Computed values

crystal & space group & case & method & volume [Å³/atom] & experiment \\
\hline
KLiZnTe2 & I-4m2 & - & PBEsol+D3 & 26.8 & - \\
TiB & Pnma & - & r2SCAN meta-GGA & 10.6 & volume 10.67 Å³/atom (diffraction) \\
In4NPAs2 & R3m & +2% uniaxial strain along [1-100] & SevenNet-0 (machine-learned potential) & 25.2 & - \\
Ta$_{4}$Si$_{3}$Ge & C2/m & - & DFT (PBEsol) & 15.8 & - \\